FeSn (iron monostannide) in No. 12, ferromagnetic order by DFT (r2SCAN) => density of states within about 0.4 eV of the Fermi level 0.529 states/eV per atom, spin polarisation near the Fermi level -43.30 %, largest spin moment on one atom 2.452 μB; vs observed: FeSn (P6/mmm): ordered moment 1.85 μB (for Fe, at 100 K, by neutron diffraction, on a powder)
ReMo₃S₆Te₂ in No. 8, P = 2 GPa by mBEEF => density of states within about 0.4 eV of the Fermi level 0.239 states/eV per atom
AsS (arsenic monosulfide) in No. 36, P = 4.5 GPa by r²SCAN+D3(BJ) => density of states within about 0.4 eV of the Fermi level 0.321 states/eV per atom, enthalpy relative to the C2/c structure 207.8 meV/atom
BiSb₃Te₆ in No. 12, C2/m site ordering, fraction of unlike pairs = 47% by DFT (PBEsol) => density of states within about 0.4 eV of the Fermi level 0.588 states/eV per atom, energy relative to the Imm2 order 3.110 meV/atom
W₃TaS₈ in No. 187, lattice parameters set to TaW₃Se₈ values by r²SCAN+rVV10 (remark: doubtful) => density of states within about 0.4 eV of the Fermi level 0.190 states/eV per atom
Mn5B2Si in I4/mcm by DFT (r2SCAN) => density of states within about 0.4 eV of the Fermi level 0.528 states/eV per atom, spin polarisation near the Fermi level 45.43 %, largest spin moment on one atom 2.265 μB
Ti₁₇O₄₇ in No. 10 by MS-B86bl => density of states within about 0.4 eV of the Fermi level 0.316 states/eV per atom, spin polarisation near the Fermi level -98.19 %, largest spin moment on one atom 0.881 μB
Bi2SbS4 in Imma, +1% uniaxial strain along [100] by DFT (LDA) => density of states within about 0.4 eV of the Fermi level 0.344 states/eV per atom
B₅Al₃N₄As₄ in No. 160 by DFT (PBEsol) => density of states within about 0.4 eV of the Fermi level 0.144 states/eV per atom
MoSnS₄ in No. 51, +1.6% equibiaxial strain in (010), other strain components zero by optB88-vdW => density of states within about 0.4 eV of the Fermi level 0.364 states/eV per atom
SnZrTe₁₀ in No. 38, P = 6 GPa by MS-B86bl => density of states within about 0.4 eV of the Fermi level 0.387 states/eV per atom
GaCa₂Te₄ in No. 11 by DFT (r2SCAN) => density of states within about 0.4 eV of the Fermi level 0.082 states/eV per atom
Ti₃B₂O in No. 15 by r²SCAN+D3(BJ)-ATM => density of states within about 0.4 eV of the Fermi level 0.243 states/eV per atom, energy relative to the C2/m order -19.20 meV/atom
La₈P₄Se₂S in No. 12, ε_[010] = -2.4%, uniaxial by hybrid DFT (HSE06) => density of states within about 0.4 eV of the Fermi level 0.419 states/eV per atom, energy relative to the unstrained cell 8.533 meV/atom, uniaxial stress, positive in tension -4.125 GPa
Cd₇Ir₃ in No. 229 by OFR2 => density of states within about 0.4 eV of the Fermi level 0.493 states/eV per atom
CdZn₅Fe in No. 40 by DFT (PBEsol) => density of states within about 0.4 eV of the Fermi level 0.499 states/eV per atom, spin polarisation near the Fermi level -26.93 %, largest spin moment on one atom 1.284 μB
NbTiC in No. 164, P3̄m1 site ordering, fraction of unlike pairs = 12% by vdW-DF-cx => density of states within about 0.4 eV of the Fermi level 0.766 states/eV per atom
Bi₂Zr₃LuLa₄Sb₂ in No. 5 by DFT (r2SCAN) => density of states within about 0.4 eV of the Fermi level 1.197 states/eV per atom
FeNa₆S₄ in No. 186 by DFT (PBEsol) => density of states within about 0.4 eV of the Fermi level 0.299 states/eV per atom, spin polarisation near the Fermi level -99.74 %, largest spin moment on one atom 3.145 μB
Ti₃GeN₂ in No. 194, -2.25% equibiaxial strain in (112̄0) by DFT (LDA) => density of states within about 0.4 eV of the Fermi level 0.459 states/eV per atom
Nb₂SSeTe₂ in No. 156, P3m1 site ordering, fraction of unlike pairs = 27% by vdW-DF3-opt1 => density of states within about 0.4 eV of the Fermi level 0.810 states/eV per atom
InGaBi2 in R3m by DFT (PBEsol) => density of states within about 0.4 eV of the Fermi level 0.151 states/eV per atom
NbTiCr₂N₄ in No. 8 by mBEEF => density of states within about 0.4 eV of the Fermi level 0.303 states/eV per atom
Ni₅PdFe₂ in No. 55, -0.5% equibiaxial strain in (001) by N12 => density of states within about 0.4 eV of the Fermi level 0.987 states/eV per atom, spin polarisation near the Fermi level -67.16 %, largest spin moment on one atom 2.805 μB